DFT results

[HISS] montroydite (HgO) (Pnma, No. 62), -1% biaxial strain in the (001) plane: calculated band gap = 3.24 eV [lab value: unstrained HgO (Pnma): band gap = 1.9 eV (powder)]
[PBEsol+SOC] hexagonal Sn5Mg (P-62m, No. 189): density of states within about 0.2 eV of the Fermi level = 0.488 states/eV per atom
[MS-PBEl] rock-salt BAs: formation energy = 0.87 eV per atom
[PBEsol] orthorhombic NiFrH (Cmcm, No. 63): formation energy = 0.11 eV per atom
[PET-OMat-S (machine-learned potential)] SiTe2 (I-42d), +0.8% uniaxial strain along [001]: mean lattice thermal conductivity at 300 K = 1.504 W/(m K), lattice thermal conductivity across the c axis at 300 K = 1.465 W/(m K), lattice thermal conductivity along the c axis at 300 K = 1.583 W/(m K), mean lattice thermal conductivity at 300 K with a single isotope of each element = 1.539 W/(m K)
[LDA] NbWSSe3 (P3m1): density of states within about 0.2 eV of the Fermi level = 0.517 states/eV per atom
[rev-vdW-DF2] tetragonal Nb2CuSb3 (P-4m2, No. 115), +0.75% uniaxial strain along [001]: volume = 20.0 Å³ per atom
[r2SCAN+rVV10] tetragonal TaSiTe (P4/nmm, No. 129): density of states within about 0.4 eV of the Fermi level = 0.412 states/eV per atom
[MACE-MPA-0 (machine-learned potential)] ZrNiGe2 (P4/nmm): formation energy = -0.59 eV per atom
[PBEsol] monoclinic AuPd4 (C2/m, No. 12) (remark: doubtful: it relaxed to a cell whose proportions differ from the given one's by over 8%): volume = 15.0 Å³ per atom
[HSE06] monoclinic WMoSc2Mg2O8 (C2/m, No. 12), at 15 GPa (remark: not the ground state; doubtful): calculated band gap = 1.34 eV
[HSE06] cubic double perovskite WZnBa2O6: calculated smallest direct gap = 4.638 eV